Mg<sub>7</sub>Si<sub>4</sub>O<sub>14</sub>(OH)<sub>2</sub> [No. 5]
functional: RPBE
bulk modulus: 115 GPa
lab value: Mg1.75SiH0.5O4 (alloy, hydrous wadsleyite, Imma): bulk modulus = 153 GPa (single crystal, isothermal, K' fixed at 4, high-pressure X-ray diffraction)

thulium phosphate [No. 141]
functional: PET-OMat, Reuss's bound at 300 K, on a structure that the potential relaxed and DFT didn't
bulk modulus: 134 GPa
lab value: bulk modulus = 144 GPa (zircon, 300 K, high-pressure XRD)

gadolinium orthoferrite [No. 62]
functional: r2SCAN+D3
bulk modulus: 194 GPa
lab value: bulk modulus = 182 GPa (GdFeO3-type perovskite, isothermal, from high-pressure compression)

rhombohedral boron carbide
functional: PET-OMat, Reuss's bound at 300 K, on a structure that the potential relaxed and DFT didn't
bulk modulus: 217 GPa
lab value: bulk modulus = 254 GPa (rhombohedral, 298 K)